Computed values

## Ga2Ru8TaZr5 (P2/m), +1.6% biaxial strain in the (100) plane
DFT-r2SCAN results
longest distance from Ta to its first shell of neighbours: 2.760 Å
strain normal to the (100) plane: -1.425 %

## ScBi4LaO9 (Cm)
DFT-r2SCAN results
hole mass (harmonic mean over directions): 1.350 m_e

## Au2Rh2Pb4CN (I4/mmm)
WC results
volume: 20 Å³ per atom

## Ni3CuS4 (P-43m)
DFT-r2SCAN results
energy of formation: -0.3 eV per atom

## Al4CdSbAs3Se (Pm), +0.75% biaxial strain in the (100) plane
PET-OMat-S (machine-learned potential) results
energy relative to the unstrained cell: 1.097 meV/atom
mean in-plane stress, positive in tension: 0.900 GPa

## Cu12AgNiGe2 (Imm2), -3.6% biaxial strain in the (001) plane, other dimensions held
DFT-PBEsol results
density of states within about 0.4 eV of the Fermi level: 0.319 states/eV per atom
energy relative to the unstrained cell: 40.01 meV/atom
mean in-plane stress, positive in tension: -15.78 GPa

## C10H12N2Se4 (P-1)
rVV10 results
energy of formation: 0.0 eV per atom

## ordered In0.5Al0.5Se0.75Te0.25 (Pm)
DFT (LDA) results
remark: doubtful: it includes the strain energy of another functional's geometry
energy of formation: -0.5 eV per atom

## Ag2SiSe2S (Cmc21)
PBEsol+D3(BJ) results
remark: doubtful: it includes the strain energy of another functional's geometry
energy of formation: -0.2 eV per atom

## thortveitite-type V2Mn2O7, -2.4% biaxial strain in the (001) plane
DFT-HSE06 results
volume: 13 Å³ per atom
measured: unstrained V2Mn2O7 (C2/m): volume = 12.85 Å³/atom (diffraction)

## rock-salt HgSe (Fm-3m), started as rocksalt
DFT-r2SCAN results
energy of formation: -0.1 eV per atom
measured: HgSe (sphalerite, F-43m): formation enthalpy = -58.6 kJ/mol

## Rh8V (I4/mmm), at 6 GPa
DFT-r2SCAN results
change in volume: -2.043 %